Simulation summary

When ordered Li0.5Na0.5Cl0.5Br0.5 in R3m, #160 (+3% biaxial strain parallel to (0001)) is calculated with PBE+D3, the average volume per atom is 22.2 Å3/atom. We ran PBEsol on CdHgS2 in P3m1 (-0.75% biaxial strain in the (0001) plane) and found that its average volume per atom is 25.0 Å3/atom. When anatase TiO2 is calculated with r2SCAN, the average volume per atom is 11.4 Å3/atom. Measurements on TiO2 (I41/amd) find a volume of 11.35 Å³/atom (298 K, diffraction). When MnFeCo2Ni4 in Pmm2 (+2% uniaxial strain along [100]) is calculated with MEAM (force field), the average volume per atom is 11.3 Å3/atom.